| Compound | Symmetry | System | lab value | Functional | Remark | Result |
|---|---|---|---|---|---|---|
| TlTeS | No. 1 | - | - | rev-vdW-DF2 | - | lowest zone-centre optic mode frequency (negative when imaginary) 32.16 1/cm |
| CrTiNa₂Se₄ | No. 10 | - | - | PBEsol | - | magnetic moment per atom 0.50 μB per atom |
| InCa₂SbO₆ | No. 12 | under biaxial strain of -0.8% in the (100) plane | unstrained InCa2SbO6 (P21/c): band gap = 4.5 eV (powder, diffuse reflectance) | PBEsol | - | theoretical E_gap 2.21 eV |
| cobalt monoaluminide | No. 198 | - | - | r²SCAN | without LO-TO splitting | maximum zone-center phonon frequency (no LO-TO splitting) 426 1/cm |
| PbLi₂GeS₄ | No. 121 | - | a = 6.522, c = 7.76 Å (tetragonal, 173 K), density = 4.244 g/cm³ (tetragonal, 173 K, calculated from X-ray cell) | HSE06 | - | unit cell dimension a 6.507 Å; unit-cell edge length c 7.867 Å; theoretical density 4.207 g cm⁻³; mean nearest-neighbour (NN) spacing 2.378 Å |
| CsRbHCl | R3m | +0.8% biaxial strain in the (0001) plane | - | HSE06 | without LO-TO splitting | maximum zone-center phonon frequency (no LO-TO splitting) 535 1/cm |
| niobium(II) oxide | No. 221 | +0.5% [111] uniaxial strain | - | WC | - | electronic density of states near the Fermi level (within about 0.2 eV) 0.377 states/eV per atom; total energy per atom referenced to zero strain 0.271 meV/atom; uniaxial stress (tension positive) 1.506 GPa |
| NiCd | No. 166 | - | - | PBEsol | - | electronic density of states near the Fermi level (within about 0.2 eV) 0.869 states/eV per atom; isotropically averaged Drude plasma energy 4.559 eV; ab-plane unscreened plasma frequency 4.404 eV; free-carrier plasma energy in the c direction 4.855 eV; direction-averaged ρλ 9.068 10⁻¹⁶ Ω m²; (ρλ)_ab 9.087 10⁻¹⁶ Ω m² |
| Ti₆Zr₃CN₂ | No. 12 | - | - | HSE06 | - | electronic density of states near the Fermi level (within about 0.4 eV) 0.466 states/eV per atom; highest Γ-point phonon frequency of the simulation cell 665.9 1/cm; energy of mixing ΔE_mix (reference states: ZrTi₂N and ZrTi₂C, both in space group Cmmm) -1.488 meV/atom |
| orthorhombic tridymite (silicon(IV) oxide) | No. 20 | under 1.5 GPa | SiO2 (quartz, P3121) at ambient pressure: refractive index = 1.553 (at 589.3 nm, 293 K); SiO2 (α-quartz, P3121) at ambient pressure: exciton binding energy = 0.6 eV (single crystal, approximate, absorption edge minus first exciton peak) | HSE06+BSE | - | E_B of the lowest-lying direct exciton 1.360 eV; refractive index at 589 nm including excitonic effects 1.584 |
| NdCsS₂ | No. 194 | under biaxial strain of -3% in the (0001) plane | - | PBEsol | - | relative change in the (0001) interplanar spacing 1.963 % |
| Hg₂ZnAu₆Pt₃ | No. 35 | (100) plane strained biaxially by +2%, remaining dimensions unchanged | - | HSEsol | - | electronic density of states near the Fermi level (within about 0.4 eV) 0.254 states/eV per atom; total energy per atom referenced to zero strain 13.01 meV/atom; mean biaxial stress (tension positive) 5.840 GPa |